Simulation summary

crystal, space group, case, theory, remark, result, expt.
Hg2BiCl, R3m, at 1 GPa, PBE+D4, -, calculated energy band gap 0.0 eV, -
Ca₂AgSn, Amm2, -0.8% uniaxial strain along [001], DFT (PBEsol), -, a-axis lattice constant 4.844 Å; unit-cell parameter b 3.777 Å; lattice constant c 11.69 Å; ρ 4.761 g/cm3; average nearest-neighbor distance ⟨d_NN⟩ 3.077 Å; shortest Sn–neighbor distance in the first coordination shell 2.953 Å, -
SiGe, Cm, -, DFT (PBEsol), -, formation enthalpy 0.0 eV atom⁻¹, -
LiAuF₆, R3̄, -0.8% biaxial strain in the (0001) plane, DFT (PBEsol), -, softest optical mode frequency at q = 0 (negative if unstable) 109.1 1/cm, -
MgLa2TiO6, P4/mmm, -, DFT (PBEsol), -, formation enthalpy -3.3 eV atom⁻¹, -
WMo₂VS₈, Imm2, -, r2SCAN+D3(BJ), -, longest W–neighbour distance in the first coordination sphere 2.395 Å, -
Al₄P₂AsSb, Pmm2, -2% biaxial strain in the (010) plane, DFT (PBEsol), -, longest Al–neighbour distance in the first coordination sphere 2.607 Å; strain perpendicular to the (010) plane 1.416 %, -
B₂NP, P3m1, +1% uniaxial strain along [1-100], DFT (PBEsol), -, average volume per atom 9 A^3/atom, -
TiSiO₄, Cmmm, +1.6% uniaxial strain along [100], DFT-LDA, -, calculated energy band gap 1.0 eV, -
Mn3NiO, P4/mmm, -, DFT (PBE), doubtful, average volume per atom 12 A^3/atom, -
MoSe₂, -, "atomically thin sheet, +1% biaxial strain in its plane", PBE0@PBE, -, ionisation energy 5.9 eV, -
anatase-type SnO2, I41/amd, +1.2% biaxial strain in the (001) plane, HSE06@PBE, -, calculated E_g^dir 3.631 eV, "unstrained SnO2 (rutile, P42/mnm): band gap = 3.8 eV (powder, UV-vis-NIR diffuse reflectance)"
SbTaAs2Cl2, P3m1, -, DFT-LDA, doubtful: it includes the strain energy of another functional's geometry, formation enthalpy -0.4 eV atom⁻¹, -
Cd₃SeTe₂, P3̄m1, -, PW91, doubtful, DOS near E_F (about ±0.2 eV) 0.340 states/eV per atom, -
AlAsO₄, I4̄, -, GW (G0W0 from PBE), -, calculated E_g^dir 7.699 eV, -
Ga₂NP, P3m1, on the lattice of Al2NP, DFT-LDA, without LO-TO splitting, highest phonon wavenumber at q = 0 (without LO–TO splitting) 601 1/cm, -